DFT results

BiCoS3 (P4mm, #99), +2% uniaxial strain along [001]
functional: PBEsol
density of states within about 0.2 eV of the Fermi level: 0.754 states/eV per atom
uniaxial stress, positive in tension: 0.703 GPa

GaAlSb2 (Cm, #8)
functional: MACE-MPA-0 (machine-learned potential)
lowest optical phonon at the zone centre (negative if imaginary): 42.65 cm⁻¹

La3NbO7 (Cmcm), -1.5% uniaxial strain along [100]
functional: PBE
calculated band gap: 2.9 eV
experiment: unstrained La3NbO7 (phase not stated): band gap = 3.9 eV (powder)

monoclinic CsHSO4, -1.6% uniaxial strain along [100]
functional: PBEsol
energy relative to the unstrained cell: 0.345 meV/atom
uniaxial stress, positive in tension: -0.321 GPa

Ta (Fm-3m)
functional: r²SCAN
volume: 19 Å³/atom
experiment: Ta (P-421m): volume = 18.44 Å³/atom (295 K, diffraction)

H4NF (P63mc)
functional: LDA
volume: 10 Å³/atom
experiment: volume = 10.17 Å³/atom (diffraction)

TaWMo2Si8 (I-4m2, #119), +3% biaxial strain in the (001) plane
functional: r²SCAN
remark: doubtful: the average over energy may be far from the value at the Fermi level itself, and can even change the other way
density of states within about 0.4 eV of the Fermi level: 0.242 states/eV per atom

Mn3InC (Pm-3m, #221)
functional: PBEsol
remark: doubtful
density of states within about 0.2 eV of the Fermi level: 0.904 states/eV per atom